1. M'-type yttrium orthotantalate: B3LYP formation energy -3.60 eV atom⁻¹ [observed: formation enthalpy = -2067 kJ/mol (M' monoclinic, powder, 298 K, oxide melt solution calorimetry with literature oxide enthalpies)]
2. Mn4Nb2O9 (manganese niobium oxide) (P-3c1): revPBE+D3 (remark: D3 may have made this false; of the electrons alone, at long wavelengths) index of refraction (n) 2.71, n_max − n_min 0.186
3. strontium gallium sulfide (Fddd): r²SCANh formation energy -1.41 eV atom⁻¹
4. tetraboron carbide (Cm): PBE0 Debye temperature (ΘD) 1557 K [observed: B4C (rhombohedral, R-3m): Debye temperature = 1300 K]
5. Na2In2GeSe6 (Cc): PBEsol formation energy -0.66 eV atom⁻¹
6. Tl2TeBr6 (P4/mnc), using the r2SCAN-rVV10 relaxed structure: G0W0@r²SCAN computed min. direct gap 3.46 eV [observed: optical gap = 2.06 eV (optical)]
7. rock-salt silver monobromide (Fm-3m): LAK elastic tensor component C33 57.4 GPa, elastic tensor component C44 9.4 GPa, elastic tensor component C66 9.4 GPa [observed: C44 = 7.3 GPa (single crystal, 298 K)]
8. Cu2MnAl Heusler alloy (Fm-3m): r2SCAN length of lattice vector a 5.903 angstrom [observed: a = 5.949 Å]
9. C14 ZrAl2 (P63/mmc): HSEsol length of lattice vector a 5.251 angstrom, lattice parameter c 8.674 angstrom [observed: a = 5.282, c = 8.748 Å (Zn2Mg type)]
10. K2ZnSn2Se6 (potassium zinc tin selenide) (P4/ncc): r2SCAN length of lattice vector a 8.292 angstrom, lattice parameter c 19.700 angstrom [observed: a = 8.151, c = 19.57 Å (293 K, diffraction)]
11. Ti2AlN MAX phase: PBE0 V/N 12.8 Å³/atom
12. rock-salt CsH (Fm-3m): LDA B0 12 GPa [observed: bulk modulus = 8 GPa (NaCl structure)]
13. intermetallic Ce3Pd3Bi4 (I-43d): optB88-vdW net spin moment 0.00 Bohr magnetons per atom
14. rock-salt uranium(III) nitride: r²SCAN-L m_spin(U) 1.49 μB [observed: ordered moment = 0.75 μB (NaCl type, for U, 0 K, neutron diffraction)]
15. thorium oxide sulfide (P4/nmm), r2SCAN-optimized structure: DD-RSH-CAM with spin-orbit coupling computed min. direct gap 2.17 eV [observed: band gap = 2.22 eV (single crystal, single-crystal optical absorption)]
16. BaFe2Se3 (barium iron selenide) (Pnma): r²SCAN0 m_spin(Fe) 3.56 μB [observed: ordered moment = 2.8 μB (orthorhombic Pnma, powder, for Fe, neutron scattering)]